Calculated properties

crystal  symmetry  system  experiment  method  remark  result
L10 iron platinum  -  -  -  MEAM (force field)  without LO-TO splitting  highest zone-center phonon frequency 224 cm-1
PbSi6Sn  R3m  under biaxial strain of -1% in the (0001) plane  -  GFN1-xTB (tight binding)  -  volume 24 Å³/atom
B4ThV  Cmmm  -  -  SevenNet-0 (machine-learned potential)  -  formation energy -0.7 eV/atom
Zr2Ag  I4/mmm  -  volume = 21.08 Å³/atom (diffraction)  EAM (force field)  doubtful: it relaxed to a cell whose proportions differ from the given one's by over 8%  volume 21 Å³/atom
Ca3Cl2Ga2O5  I4/mmm  -  -  PBE+D3(BJ)  without LO-TO splitting  highest zone-center phonon frequency 773 cm-1
Ba2PbSn3O9  P4/mmm  -  -  PBE  -  formation energy -1.9 eV/atom
Ge2SiSn  P-4m2  -  -  LDA  -  volume 24 Å³/atom
hafnium disulfide (HfS2)  -  2D sheet  -  PBE  -  ionization energy 6.4 eV
Al2Ga3N5  I-4m2  -  -  PBE  -  mean electron effective mass 0.21 m_e
cadmium diphosphide (CdP2)  I4122  sheared by +4.5% between the [110] and [001] axes  -  WC  -  mean electron effective mass 0.33 m_e
normal spinel magnesium orthostannate  -  -  -  PBEsol  doubtful: it includes the strain energy of another functional's geometry  formation energy -2.3 eV/atom
Li2NbO6Ta  R-3  at 8 GPa  -  RPBE  doubtful: the k-points may have missed a band edge, or a crossing of bands  hole mass (harmonic mean over directions) 0.856 m_e